Relaxed structures from a DFT study of Rh on Ga's site in GaSb (F-43m)

They can include metastable forms and reference structures, such as a clean host or a free molecule. Learned potentials proposed many of the starting structures, and made any amorphous part.

A periodic cell (Ga26RhSb27), relaxed in r2SCAN+rVV10:
54
Lattice="9.157 0 -9.157 0 9.157 -9.157 9.157 9.157 0" pbc="T T T"
Sb 16.889 16.953 -16.89
Sb 13.746 13.76 -16.792
Sb 10.751 10.485 -16.704
Ga 9.148 6.189 -15.289
Ga 9.221 12.151 -15.251
Sb 10.707 7.612 -13.7
Sb 7.648 10.691 -13.701
Sb 13.727 10.744 -13.74
Sb 10.683 13.765 -13.719
Sb 16.789 13.755 -13.745
Sb 13.737 16.797 -13.734
Ga 6.104 6.113 -12.207
Ga 9.167 9.141 -12.19
Ga 6.127 12.241 -12.185
Ga 12.197 12.237 -12.192
Sb 16.71 10.452 -10.774
Sb 10.661 4.473 -10.661
Sb 7.65 7.605 -10.665
Sb 13.695 7.607 -10.705
Sb 4.609 10.689 -10.663
Sb 10.677 10.694 -10.676
Sb 7.64 13.791 -10.677
Sb 13.733 13.753 -10.675
Sb 10.578 16.952 -10.584
Rh 9.154 0.213 -9.16
Ga 9.159 6.04 -9.154
Ga 3.02 6.187 -9.159
Ga 12.19 9.139 -9.165
Ga 15.274 12.137 -9.203
Ga 9.153 12.237 -9.159
Ga 15.294 6.191 -9.144
Ga 6.125 9.14 -9.148
Ga 3.051 12.146 -9.097
Sb 7.656 4.473 -7.648
Sb 4.617 7.608 -7.609
Sb 10.666 7.606 -7.645
Sb 7.636 10.692 -7.637
Sb 13.704 10.685 -7.645
Sb 10.672 13.781 -7.638
Ga 6.117 0.069 -6.109
Ga 6.134 6.026 -6.134
Ga 12.214 6.113 -6.102
Ga 9.148 9.141 -6.12
Ga 6.117 12.234 -6.119
Ga 12.191 12.24 -6.124
Ga 3.153 9.114 -6.008
Sb 4.578 4.558 -4.577
Sb 7.605 7.609 -4.616
Sb 10.671 10.687 -4.61
Ga 5.987 9.107 -3.166
Ga 3.047 0.068 -3.041
Ga 3.021 6.028 -3.023
Ga 9.173 6.192 -3.025
Ga 9.105 12.143 -3.05

A periodic cell (Ga26RhSb27, charge +2), relaxed in r2SCAN+rVV10:
54
Lattice="9.157 0 -9.157 0 9.157 -9.157 9.157 9.157 0" pbc="T T T"
Sb 10.543 10.592 -16.876
Sb 13.723 13.709 -16.791
Sb 16.793 16.829 -16.744
Ga 12.186 9.179 -15.267
Ga 9.193 6.113 -15.224
Sb 10.694 13.702 -13.759
Sb 10.69 7.647 -13.71
Sb 7.62 10.685 -13.686
Sb 13.736 10.712 -13.736
Sb 16.774 13.708 -13.719
Sb 13.735 16.736 -13.736
Ga 6.118 6.099 -12.189
Ga 9.156 9.154 -12.185
Ga 15.285 9.177 -12.198
Ga 12.198 12.207 -12.194
Sb 10.687 4.6 -10.683
Sb 7.629 7.629 -10.675
Sb 13.745 7.652 -10.683
Sb 4.591 10.68 -10.676
Sb 10.683 10.681 -10.677
Sb 7.653 13.745 -10.672
Sb 13.747 13.71 -10.685
Sb 10.685 16.818 -10.732
Sb 16.915 10.61 -10.602
Ga 9.157 6.115 -9.154
Ga 6.112 9.155 -9.151
Ga 12.203 9.153 -9.157
Ga 9.159 12.204 -9.155
Rh 9.153 18.171 -9.17
Ga 6.131 3.041 -9.11
Ga 3.055 6.124 -9.13
Sb 7.626 4.6 -7.626
Sb 10.684 7.628 -7.636
Sb 4.571 7.653 -7.626
Sb 7.631 10.684 -7.636
Sb 13.721 10.678 -7.633
Sb 10.665 13.745 -7.641
Ga 6.072 0.063 -6.054
Ga 3.058 3.092 -6.124
Ga 9.089 3.05 -6.097
Ga 6.08 6.12 -6.093
Ga 12.198 6.093 -6.123
Ga 9.159 9.156 -6.125
Ga 6.114 12.209 -6.118
Sb 4.577 4.579 -4.577
Sb 7.626 7.647 -4.602
Sb 10.693 10.685 -4.623
Ga 3.091 0.063 -3.098
Ga 0.07 3.06 -3.061
Ga 3.08 6.121 -3.051
Ga 9.128 6.109 -3.089
Ga 6.1 3.094 -3.027
Ga 3.019 3.035 -0.036
Ga 6.111 6.124 -0.019

A periodic cell (Ga26RhSb27, charge -2), relaxed in r2SCAN+rVV10:
54
Lattice="9.157 0 -9.157 0 9.157 -9.157 9.157 9.157 0" pbc="T T T"
Ga 12.166 12.204 -18.242
Sb 16.963 16.786 -16.945
Sb 10.594 10.612 -16.846
Sb 13.72 13.757 -16.79
Ga 15.368 18.307 -15.37
Ga 12.161 9.234 -15.294
Ga 9.224 12.221 -15.284
Ga 18.288 15.261 -15.282
Ga 15.229 12.22 -15.25
Ga 12.231 15.288 -15.245
Sb 10.687 7.629 -13.763
Sb 7.65 10.698 -13.765
Sb 13.721 10.663 -13.751
Sb 10.694 13.759 -13.745
Sb 16.749 13.775 -13.742
Sb 13.722 16.887 -13.748
Ga 12.205 6.122 -12.196
Ga 9.164 9.154 -12.228
Ga 15.283 9.236 -12.201
Ga 6.088 12.181 -12.216
Ga 12.227 12.218 -12.236
Ga 18.227 12.236 -12.21
Ga 9.175 15.258 -12.197
Ga 15.222 15.311 -12.236
Sb 10.675 4.563 -10.691
Sb 7.628 7.638 -10.685
Sb 13.777 7.635 -10.694
Sb 16.84 10.631 -10.66
Sb 4.538 10.691 -10.66
Sb 10.692 10.688 -10.694
Sb 7.611 13.721 -10.703
Sb 13.725 13.774 -10.704
Sb 10.493 16.797 -10.54
Rh 9.131 0.062 -9.175
Ga 9.155 6.093 -9.158
Ga 12.231 9.148 -9.172
Ga 9.157 12.217 -9.158
Ga 15.28 12.224 -9.246
Ga 12.161 15.278 -9.189
Ga 6.082 9.151 -9.148
Ga 6.138 15.268 -9.13
Sb 13.771 10.694 -7.668
Sb 7.622 4.564 -7.637
Sb 4.532 7.636 -7.629
Sb 10.681 7.64 -7.634
Sb 7.617 10.69 -7.626
Sb 10.698 13.723 -7.614
Ga 6.101 6.122 -6.122
Ga 9.143 9.151 -6.088
Ga 12.226 12.182 -6.105
Sb 4.575 4.581 -4.58
Sb 7.614 7.628 -4.556
Sb 10.651 10.708 -4.561
Ga 12.091 9.156 -2.96

A periodic cell (Ga26RhSb27, charge -2, atomic moments summing to 1.3 μB), relaxed in r2SCAN+rVV10:
54
Lattice="9.157 0 -9.157 0 9.157 -9.157 9.157 9.157 0" pbc="T T T"
Ga 15.299 15.32 -18.25
Ga 12.199 12.153 -18.245
Sb 16.882 16.927 -16.89
Sb 10.698 10.57 -16.765
Sb 13.736 13.743 -16.797
Ga 9.225 12.155 -15.266
Ga 15.253 12.222 -15.253
Ga 12.213 15.246 -15.257
Ga 18.251 15.322 -15.3
Ga 15.284 18.294 -15.282
Ga 12.241 9.167 -15.229
Sb 10.689 7.615 -13.739
Sb 7.629 10.687 -13.732
Sb 13.735 10.687 -13.736
Sb 10.676 13.741 -13.733
Sb 16.797 13.742 -13.735
Sb 13.737 16.786 -13.734
Ga 12.185 6.077 -12.184
Ga 9.164 9.149 -12.215
Ga 15.229 9.167 -12.241
Ga 6.126 12.229 -12.187
Ga 12.22 12.222 -12.216
Ga 18.25 12.151 -12.196
Ga 15.261 15.248 -12.21
Ga 9.223 15.318 -12.175
Ga 12.188 18.293 -12.187
Sb 10.672 4.507 -10.671
Sb 7.637 7.62 -10.676
Sb 13.738 7.615 -10.69
Sb 16.776 10.552 -10.698
Sb 4.581 10.687 -10.684
Sb 10.682 10.691 -10.683
Sb 13.736 13.744 -10.671
Sb 7.638 13.793 -10.678
Sb 10.578 16.924 -10.591
Rh 9.163 0.151 -9.153
Ga 9.159 6.061 -9.153
Ga 12.216 9.149 -9.163
Ga 9.156 12.237 -9.157
Ga 15.277 12.151 -9.219
Ga 12.167 15.322 -9.216
Ga 6.098 9.149 -9.149
Sb 7.643 4.507 -7.639
Sb 4.574 7.614 -7.624
Sb 10.679 7.621 -7.634
Sb 7.631 10.69 -7.63
Sb 13.733 10.687 -7.63
Sb 10.675 13.789 -7.635
Ga 6.13 6.076 -6.128
Ga 9.15 9.148 -6.095
Ga 12.191 12.228 -6.124
Sb 4.578 4.577 -4.578
Sb 7.623 7.615 -4.574
Sb 10.685 10.688 -4.581

A periodic cell (Ga26RhSb27, charge -4), relaxed in r2SCAN+rVV10 with forces of up to 0.15 eV/Å left:
54
Lattice="9.157 0 -9.157 0 9.157 -9.157 9.157 9.157 0" pbc="T T T"
Ga 12.148 12.126 -18.247
Ga 15.298 15.302 -18.193
Sb 10.537 10.535 -16.933
Sb 13.703 13.695 -16.823
Sb 16.808 16.956 -16.841
Ga 12.136 9.235 -15.338
Ga 9.218 12.116 -15.321
Ga 12.178 15.183 -15.286
Ga 18.175 15.309 -15.332
Ga 15.214 12.208 -15.231
Ga 15.212 18.22 -15.227
Sb 10.658 7.618 -13.8
Sb 13.721 10.612 -13.752
Sb 7.598 10.68 -13.762
Sb 10.643 13.69 -13.769
Sb 16.806 13.708 -13.729
Sb 13.719 16.661 -13.728
Ga 12.241 12.208 -12.26
Ga 12.184 6.14 -12.202
Ga 9.161 9.156 -12.239
Ga 15.307 9.237 -12.165
Ga 18.228 12.126 -12.184
Ga 6.135 12.238 -12.179
Ga 15.282 15.192 -12.198
Ga 9.275 15.299 -12.171
Ga 12.224 18.229 -12.234
Sb 10.683 4.522 -10.707
Sb 7.634 7.619 -10.683
Sb 13.782 7.619 -10.677
Sb 4.553 10.689 -10.708
Sb 10.689 10.697 -10.692
Sb 13.741 13.717 -10.672
Sb 7.638 13.826 -10.674
Sb 16.896 10.552 -10.573
Sb 10.595 16.966 -10.649
Ga 15.296 12.143 -9.25
Ga 12.135 15.321 -9.307
Ga 9.157 6.047 -9.159
Ga 6.076 9.156 -9.156
Ga 12.241 9.16 -9.162
Ga 9.157 12.254 -9.158
Rh 9.122 18.257 -9.162
Sb 4.515 7.618 -7.659
Sb 7.611 4.526 -7.626
Sb 10.678 7.622 -7.639
Sb 7.624 10.696 -7.626
Sb 13.762 10.696 -7.612
Sb 10.674 13.835 -7.649
Ga 6.111 6.143 -6.128
Ga 9.156 9.159 -6.076
Ga 12.181 12.248 -6.148
Sb 4.578 4.598 -4.58
Sb 10.714 10.696 -4.564
Sb 7.64 7.621 -4.533

A periodic cell (Ga26RhSb27, charge -3, atomic moments summing to 0.7 μB), relaxed in r2SCAN+rVV10:
54
Lattice="9.157 0 -9.157 0 9.157 -9.157 9.157 9.157 0" pbc="T T T"
Ga 12.172 12.167 -18.243
Ga 15.295 15.277 -18.242
Sb 10.596 10.596 -16.865
Sb 16.902 16.857 -16.913
Sb 13.718 13.725 -16.799
Ga 12.159 9.221 -15.307
Ga 9.222 12.168 -15.291
Ga 12.211 15.237 -15.259
Ga 18.232 15.274 -15.311
Ga 15.304 18.249 -15.321
Ga 15.227 12.199 -15.242
Sb 10.671 7.613 -13.784
Sb 7.62 10.679 -13.765
Sb 10.673 13.724 -13.751
Sb 13.723 10.633 -13.748
Sb 16.778 13.734 -13.74
Sb 13.728 16.792 -13.741
Ga 12.189 6.116 -12.202
Ga 9.159 9.143 -12.239
Ga 15.289 9.216 -12.186
Ga 6.104 12.196 -12.201
Ga 12.229 12.198 -12.244
Ga 18.229 12.178 -12.2
Ga 15.245 15.242 -12.224
Ga 9.227 15.274 -12.178
Ga 12.144 18.252 -12.168
Sb 10.677 4.534 -10.695
Sb 7.625 7.624 -10.689
Sb 13.77 7.614 -10.689
Sb 4.542 10.677 -10.687
Sb 10.682 10.68 -10.694
Sb 13.729 13.736 -10.69
Sb 7.617 13.763 -10.695
Sb 16.844 10.604 -10.638
Sb 10.543 16.865 -10.574
Rh 9.136 0.053 -9.168
Ga 9.148 6.062 -9.165
Ga 6.075 9.142 -9.153
Ga 12.228 9.141 -9.171
Ga 9.148 12.225 -9.166
Ga 15.279 12.177 -9.246
Ga 12.15 15.281 -9.239
Sb 7.617 4.535 -7.634
Sb 4.525 7.615 -7.642
Sb 10.674 7.62 -7.64
Sb 7.621 10.681 -7.631
Sb 13.757 10.683 -7.644
Sb 10.681 13.757 -7.631
Ga 6.109 6.117 -6.126
Ga 9.144 9.141 -6.087
Ga 12.202 12.198 -6.12
Sb 4.574 4.58 -4.582
Sb 10.674 10.686 -4.565
Sb 7.626 7.613 -4.547

A periodic cell (Ga26RhSb27, charge -1, atomic moments summing to 0.7 μB), relaxed in r2SCAN+rVV10:
54
Lattice="9.157 0 -9.157 0 9.157 -9.157 9.157 9.157 0" pbc="T T T"
Ga 15.291 15.307 -18.286
Ga 12.199 12.167 -18.234
Sb 16.918 16.872 -16.912
Sb 13.736 13.758 -16.782
Sb 10.697 10.556 -16.743
Ga 9.135 6.147 -15.281
Ga 15.255 12.225 -15.257
Ga 12.25 9.159 -15.21
Ga 9.227 12.179 -15.247
Ga 12.22 15.278 -15.248
Sb 10.699 7.611 -13.721
Sb 7.65 10.687 -13.721
Sb 13.728 10.704 -13.736
Sb 10.691 13.762 -13.722
Sb 16.776 13.759 -13.736
Sb 13.731 16.832 -13.73
Ga 15.205 9.158 -12.259
Ga 6.09 6.124 -12.213
Ga 12.187 6.058 -12.181
Ga 9.167 9.139 -12.2
Ga 6.112 12.21 -12.191
Ga 12.213 12.226 -12.205
Ga 18.242 12.173 -12.203
Ga 9.178 15.301 -12.18
Sb 10.67 4.495 -10.668
Sb 7.643 7.612 -10.664
Sb 13.725 7.611 -10.696
Sb 16.763 10.534 -10.717
Sb 4.581 10.685 -10.653
Sb 10.683 10.687 -10.68
Sb 7.626 13.757 -10.68
Sb 13.729 13.76 -10.678
Sb 10.539 16.873 -10.556
Rh 9.156 0.148 -9.15
Ga 9.156 6.043 -9.151
Ga 3.012 6.154 -9.167
Ga 12.203 9.137 -9.163
Ga 9.157 12.227 -9.152
Ga 15.269 12.164 -9.22
Ga 6.106 9.137 -9.138
Sb 7.639 4.494 -7.635
Sb 4.582 7.612 -7.608
Sb 10.664 7.613 -7.638
Sb 7.629 10.688 -7.627
Sb 13.729 10.681 -7.647
Sb 10.685 13.752 -7.617
Ga 6.159 0.028 -6.148
Ga 6.125 6.059 -6.123
Ga 9.14 9.138 -6.1
Ga 12.203 12.207 -6.106
Sb 4.577 4.562 -4.574
Sb 7.608 7.61 -4.58
Sb 10.659 10.685 -4.581
Ga 2.996 0.031 -2.992

A periodic cell (Ga26RhSb27, charge +1, atomic moments summing to 0.6 μB), relaxed in r2SCAN+rVV10:
54
Lattice="9.157 0 -9.157 0 9.157 -9.157 9.157 9.157 0" pbc="T T T"
Sb 10.642 10.555 -16.812
Sb 13.73 13.726 -16.788
Sb 16.809 16.856 -16.803
Ga 9.153 12.185 -15.265
Ga 9.176 6.142 -15.246
Ga 12.235 9.17 -15.232
Sb 10.699 7.642 -13.712
Sb 7.633 10.69 -13.703
Sb 13.736 10.717 -13.735
Sb 10.689 13.724 -13.743
Sb 16.783 13.724 -13.728
Sb 13.735 16.756 -13.736
Ga 6.113 6.099 -12.195
Ga 9.158 9.152 -12.191
Ga 15.232 9.162 -12.239
Ga 12.202 12.216 -12.199
Sb 10.679 4.557 -10.674
Sb 7.635 7.624 -10.674
Sb 13.727 7.634 -10.688
Sb 16.823 10.546 -10.662
Sb 4.594 10.686 -10.675
Sb 10.681 10.688 -10.679
Sb 13.74 13.724 -10.68
Sb 7.643 13.761 -10.675
Sb 10.648 16.852 -10.682
Ga 9.158 6.093 -9.154
Ga 15.268 6.137 -9.163
Ga 6.114 9.153 -9.153
Ga 12.2 9.152 -9.161
Ga 3.036 12.18 -9.155
Ga 9.156 12.218 -9.158
Rh 9.156 18.281 -9.161
Ga 6.124 3.022 -9.139
Ga 3.045 6.148 -9.14
Sb 7.639 4.557 -7.632
Sb 4.588 7.64 -7.62
Sb 10.68 7.625 -7.637
Sb 7.632 10.688 -7.636
Sb 13.714 10.683 -7.634
Sb 10.668 13.76 -7.64
Ga 6.086 0.061 -6.075
Ga 3.048 3.091 -6.119
Ga 6.103 6.095 -6.108
Ga 12.203 6.098 -6.117
Ga 9.153 9.152 -6.12
Ga 6.113 12.217 -6.115
Sb 4.579 4.577 -4.577
Sb 7.617 7.638 -4.597
Sb 10.684 10.687 -4.613
Ga 3.074 0.06 -3.078
Ga 9.146 6.131 -3.071
Ga 0.021 3.028 -3.045
Ga 6.111 3.087 -3.033
Ga 3.057 6.095 -3.044

A periodic cell (Ga63RhSb64), relaxed in r2SCAN+rVV10:
128
Lattice="-12.2093 0 12.2093 0 12.2093 12.2093 -12.2093 12.2093 0" pbc="T T T"
Ga -3.02 0.036 3.023
Ga -3.025 6.039 3.026
Ga -12.213 9.232 3.011
Ga -12.16 15.188 3.037
Ga -6.078 9.118 3.05
Ga -9.038 12.18 3.17
Sb -4.575 4.56 4.574
Sb -7.628 7.618 4.58
Sb -10.657 10.666 4.603
Sb -13.722 13.734 4.596
Ga -6.104 0.018 6.105
Ga -6.105 6.085 6.102
Ga -9.157 9.118 6.13
Ga -3.053 9.119 6.077
Ga -15.257 9.164 6.103
Ga -12.196 12.195 6.113
Ga -6.105 12.178 6.102
Ga -15.255 15.265 6.115
Ga -9.15 15.268 6.121
Sb -7.633 4.561 7.633
Sb -4.581 7.616 7.627
Sb -13.726 10.674 7.64
Sb -7.637 10.669 7.636
Sb -16.78 13.73 7.64
Sb -10.682 13.738 7.637
Sb -13.731 16.795 7.637
Sb -10.686 7.595 7.653
Ga -3.168 12.184 9.039
Ga -9.188 0.036 9.187
Ga -9.184 6.039 9.182
Ga -12.209 9.135 9.168
Ga -6.13 9.119 9.155
Ga -18.316 9.164 9.163
Ga -15.252 12.2 9.164
Ga -9.159 12.203 9.16
Ga -18.306 15.264 9.163
Ga -12.205 15.267 9.163
Ga -6.117 15.266 9.151
Ga -15.252 18.324 9.166
Sb -10.705 4.486 10.702
Sb -13.726 7.602 10.691
Sb -7.655 7.596 10.684
Sb -16.776 10.674 10.691
Sb -10.685 10.675 10.685
Sb -4.603 10.667 10.656
Sb -19.825 13.732 10.696
Sb -13.732 13.738 10.686
Sb -7.635 13.737 10.682
Sb -16.782 16.794 10.687
Sb -10.683 16.803 10.685
Sb -13.734 19.869 10.681
Rh -12.209 0.222 12.209
Ga -12.207 6.051 12.209
Ga -15.249 9.136 12.209
Ga -9.168 9.136 12.209
Ga -21.41 9.233 12.209
Ga -3.006 9.237 12.206
Ga -18.304 12.195 12.219
Ga -12.209 12.204 12.209
Ga -6.113 12.194 12.198
Ga -3.031 15.181 12.159
Ga -15.255 15.266 12.212
Ga -9.161 15.265 12.206
Ga -18.308 18.317 12.213
Ga -12.21 18.338 12.208
Ga -21.389 15.181 12.256
Sb -13.608 23.049 13.618
Sb -13.713 4.486 13.712
Sb -16.762 7.594 13.732
Sb -10.69 7.604 13.728
Sb -13.732 10.675 13.733
Sb -7.641 10.674 13.727
Sb -16.781 13.737 13.736
Sb -10.686 13.738 13.733
Sb -4.591 13.73 13.722
Sb -19.847 16.773 13.743
Sb -13.733 16.803 13.734
Sb -7.634 16.792 13.731
Sb -16.766 19.879 13.724
Sb -10.684 19.868 13.736
Sb -19.813 10.667 13.759
Sb -22.818 13.529 13.821
Ga -12.208 9.136 15.251
Ga -6.101 9.167 15.257
Ga -15.257 12.204 15.258
Ga -9.165 12.2 15.253
Ga -18.298 15.268 15.267
Ga -12.213 15.266 15.257
Ga -6.112 15.261 15.254
Ga -21.359 18.311 15.268
Ga -15.253 18.343 15.253
Ga -9.166 18.323 15.251
Sb -13.733 7.596 16.764
Sb -16.782 10.669 16.78
Sb -10.689 10.674 16.778
Sb -13.735 13.737 16.783
Sb -7.638 13.727 16.779
Sb -19.784 13.758 16.842
Sb -22.882 16.776 16.784
Sb -16.778 16.816 16.779
Sb -10.687 16.794 16.782
Sb -19.837 19.851 16.789
Sb -13.725 19.877 16.766
Sb -16.768 22.9 16.77
Ga -9.159 9.167 18.317
Ga -12.218 12.195 18.305
Ga -15.266 15.268 18.299
Ga -9.162 15.263 18.303
Ga -24.411 18.318 18.321
Ga -18.313 18.325 18.315
Ga -12.218 18.318 18.305
Sb -13.76 10.667 19.813
Sb -10.694 13.733 19.824
Sb -16.843 13.756 19.783
Sb -19.847 16.815 19.85
Sb -13.741 16.777 19.841
Sb -16.786 19.848 19.842
Sb -22.901 19.877 19.861
Sb -19.856 22.9 19.86
Ga -12.208 9.235 21.406
Ga -12.259 15.188 21.376
Ga -21.372 18.343 21.376
Ga -15.266 18.306 21.362
Sb -13.808 13.542 22.806
Sb -16.781 16.771 22.886
Sb -19.86 19.877 22.906
Sb -23.013 23.048 23.015
Ga -18.319 18.315 24.411

A periodic cell (Ga63RhSb64, charge -2), relaxed in r2SCAN+rVV10:
128
Lattice="-12.2093 0 12.2093 0 12.2093 12.2093 -12.2093 12.2093 0" pbc="T T T"
Sb -10.675 10.686 4.547
Sb -13.707 13.749 4.541
Sb -4.572 4.578 4.575
Sb -7.632 7.635 4.577
Ga -6.105 6.106 6.105
Ga -9.17 9.171 6.098
Ga -12.203 12.203 6.076
Ga -15.248 15.242 6.086
Sb -7.636 4.578 7.635
Sb -10.685 7.63 7.629
Sb -4.578 7.635 7.633
Sb -13.734 10.69 7.624
Sb -7.622 10.684 7.626
Sb -16.792 13.736 7.632
Sb -10.681 13.734 7.618
Sb -13.735 16.782 7.619
Ga -12.202 15.261 9.15
Ga -9.174 6.095 9.175
Ga -12.213 9.157 9.153
Ga -6.09 9.176 9.175
Ga -15.265 12.204 9.158
Ga -9.147 12.215 9.151
Ga -18.344 15.238 9.174
Ga -15.27 18.293 9.154
Ga -12.196 21.355 9.171
Sb -10.692 4.553 10.69
Sb -13.734 7.634 10.686
Sb -7.627 7.631 10.683
Sb -16.801 10.691 10.688
Sb -10.68 10.687 10.681
Sb -4.531 10.689 10.679
Sb -19.892 13.741 10.714
Sb -13.736 13.74 10.683
Sb -7.613 13.735 10.682
Sb -16.806 16.778 10.684
Sb -10.681 16.792 10.684
Sb -13.755 19.825 10.666
Rh -12.213 0.075 12.21
Ga -12.21 6.09 12.21
Ga -15.268 9.158 12.206
Ga -9.151 9.158 12.213
Ga -18.35 12.203 12.219
Ga -12.209 12.209 12.21
Ga -6.068 12.204 12.201
Ga -15.272 15.26 12.217
Ga -9.146 15.261 12.203
Ga -18.312 18.318 12.222
Ga -12.209 18.328 12.21
Ga -15.222 21.373 12.237
Ga -9.202 21.38 12.18
Ga -21.404 15.254 12.287
Sb -13.543 22.889 13.579
Sb -13.728 4.553 13.728
Sb -16.793 7.632 13.735
Sb -10.684 7.634 13.734
Sb -19.89 10.691 13.74
Sb -13.739 10.687 13.739
Sb -7.619 10.693 13.731
Sb -22.959 13.681 13.708
Sb -16.805 13.735 13.738
Sb -10.682 13.74 13.736
Sb -4.527 13.743 13.705
Sb -19.84 16.806 13.744
Sb -13.737 16.792 13.736
Sb -7.613 16.781 13.735
Sb -16.788 19.849 13.738
Sb -10.666 19.829 13.751
Ga -15.131 24.4 15.141
Ga -15.247 6.096 15.242
Ga -18.331 9.176 15.243
Ga -21.392 12.284 15.248
Ga -6.074 15.24 15.244
Ga -12.226 21.358 15.248
Ga -12.205 9.157 15.265
Ga -15.271 12.215 15.27
Ga -9.154 12.205 15.262
Ga -24.345 15.278 15.251
Ga -18.326 15.27 15.275
Ga -12.217 15.261 15.271
Ga -21.349 18.336 15.277
Ga -15.269 18.319 15.269
Ga -9.15 18.296 15.263
Ga -18.293 21.382 15.265
Sb -16.738 22.936 16.74
Sb -13.736 7.63 16.788
Sb -16.798 10.685 16.792
Sb -10.686 10.691 16.795
Sb -19.834 13.736 16.796
Sb -13.738 13.735 16.803
Sb -7.627 13.738 16.786
Sb -22.877 16.819 16.801
Sb -16.789 16.792 16.789
Sb -10.683 16.785 16.799
Sb -13.742 19.845 16.792
Sb -19.826 19.873 16.797
Ga -15.251 9.172 18.319
Ga -18.317 12.232 18.312
Ga -12.216 12.204 18.344
Ga -6.106 12.207 18.313
Ga -9.17 15.244 18.333
Ga -21.354 15.269 18.307
Ga -15.276 15.268 18.323
Ga -24.408 18.321 18.32
Ga -18.314 18.321 18.314
Ga -12.223 18.322 18.307
Ga -21.362 21.379 18.329
Ga -15.269 21.379 18.298
Sb -16.799 13.732 19.83
Sb -19.839 16.793 19.84
Sb -13.751 16.819 19.827
Sb -22.887 19.844 19.835
Sb -16.803 19.872 19.833
Sb -13.745 10.686 19.872
Sb -10.713 13.751 19.877
Sb -19.894 22.937 19.886
Ga -15.24 12.283 21.379
Ga -18.302 15.27 21.353
Ga -12.286 15.279 21.377
Ga -21.359 18.32 21.361
Ga -15.279 18.337 21.351
Ga -18.339 21.383 21.362
Ga -21.5 24.402 21.486
Sb -13.673 13.682 22.919
Sb -16.79 16.809 22.883
Sb -19.845 19.853 22.892
Sb -23.092 22.892 23.045
Ga -15.226 15.258 24.338
Ga -18.32 18.321 24.404

A periodic cell (Ga63RhSb64, charge -1, atomic moments summing to 0.7 μB), relaxed in r2SCAN+rVV10:
128
Lattice="-12.2093 0 12.2093 0 12.2093 12.2093 -12.2093 12.2093 0" pbc="T T T"
Ga -2.973 0.007 2.979
Ga -3.031 6.058 3.029
Ga -6.097 9.143 3.046
Sb -4.577 4.565 4.576
Sb -7.632 7.625 4.58
Sb -10.669 10.672 4.578
Sb -13.714 13.737 4.572
Ga -6.106 0.007 6.106
Ga -6.107 6.094 6.105
Ga -9.165 9.142 6.117
Ga -3.048 9.141 6.094
Ga -15.263 9.164 6.099
Ga -12.2 12.196 6.099
Ga -6.106 12.207 6.105
Ga -15.253 15.25 6.101
Sb -7.635 4.564 7.635
Sb -10.686 7.607 7.645
Sb -4.581 7.624 7.631
Sb -13.731 10.679 7.634
Sb -7.63 10.677 7.631
Sb -16.785 13.73 7.637
Sb -10.682 13.734 7.631
Sb -13.734 16.787 7.627
Ga -9.238 0.007 9.233
Ga -9.181 6.058 9.18
Ga -12.213 9.141 9.164
Ga -6.115 9.143 9.165
Ga -18.325 9.166 9.162
Ga -15.258 12.2 9.163
Ga -9.156 12.206 9.157
Ga -18.324 15.247 9.17
Ga -12.205 15.262 9.157
Ga -15.261 18.307 9.16
Sb -10.7 4.51 10.699
Sb -13.731 7.611 10.691
Sb -7.646 7.609 10.684
Sb -16.788 10.681 10.691
Sb -10.684 10.678 10.684
Sb -4.574 10.675 10.669
Sb -19.856 13.732 10.707
Sb -13.735 13.737 10.685
Sb -7.629 13.735 10.683
Sb -16.794 16.785 10.686
Sb -10.683 16.795 10.684
Sb -13.744 19.842 10.675
Rh -12.215 0.165 12.208
Ga -12.21 6.061 12.21
Ga -15.258 9.142 12.209
Ga -9.164 9.142 12.213
Ga -18.324 12.196 12.222
Ga -12.21 12.205 12.21
Ga -6.098 12.197 12.2
Ga -15.264 15.261 12.215
Ga -9.156 15.261 12.206
Ga -18.308 18.319 12.218
Ga -12.21 18.329 12.211
Ga -15.215 21.412 12.22
Ga -21.392 15.216 12.276
Sb -13.576 22.973 13.599
Sb -13.72 4.511 13.722
Sb -16.777 7.609 13.736
Sb -10.69 7.612 13.732
Sb -13.736 10.679 13.736
Sb -7.633 10.68 13.73
Sb -16.791 13.735 13.737
Sb -10.685 13.737 13.735
Sb -4.565 13.731 13.715
Sb -19.841 16.792 13.744
Sb -13.737 16.795 13.737
Sb -7.626 16.786 13.734
Sb -10.677 19.845 13.746
Sb -16.774 19.867 13.728
Sb -19.849 10.673 13.753
Sb -22.872 13.605 13.777
Ga -6.098 15.247 15.249
Ga -12.225 21.398 15.232
Ga -12.209 9.142 15.258
Ga -6.095 9.169 15.26
Ga -21.311 12.223 15.325
Ga -15.264 12.207 15.264
Ga -9.162 12.2 15.258
Ga -24.355 15.227 15.252
Ga -18.312 15.268 15.27
Ga -12.214 15.262 15.264
Ga -21.353 18.323 15.275
Ga -15.263 18.329 15.261
Ga -9.161 18.307 15.259
Sb -13.737 7.608 16.775
Sb -16.79 10.677 16.789
Sb -10.689 10.68 16.787
Sb -19.807 13.748 16.824
Sb -13.737 13.734 16.79
Sb -7.635 13.73 16.783
Sb -22.882 16.797 16.794
Sb -16.785 16.801 16.785
Sb -10.687 16.787 16.793
Sb -19.831 19.862 16.796
Sb -13.735 19.858 16.78
Sb -16.755 22.913 16.758
Ga -9.159 9.167 18.324
Ga -12.221 12.196 18.322
Ga -9.169 15.248 18.319
Ga -21.358 15.268 18.321
Ga -15.27 15.267 18.312
Ga -24.41 18.32 18.322
Ga -18.314 18.32 18.316
Ga -12.223 18.318 18.307
Sb -13.753 10.672 19.842
Sb -16.822 13.746 19.807
Sb -19.843 16.802 19.848
Sb -13.744 16.796 19.836
Sb -16.797 19.858 19.838
Sb -10.707 13.735 19.85
Sb -22.897 19.862 19.853
Sb -19.873 22.913 19.875
Ga -15.319 12.225 21.307
Ga -12.275 15.228 21.377
Ga -18.315 15.267 21.361
Ga -21.367 18.331 21.371
Ga -15.274 18.319 21.356
Ga -24.41 21.403 21.402
Sb -13.763 13.62 22.851
Sb -16.788 16.792 22.888
Sb -19.854 19.865 22.902
Sb -23.049 22.974 23.04
Ga -15.242 15.218 24.355
Ga -18.322 18.318 24.409
Ga -21.412 21.408 24.407
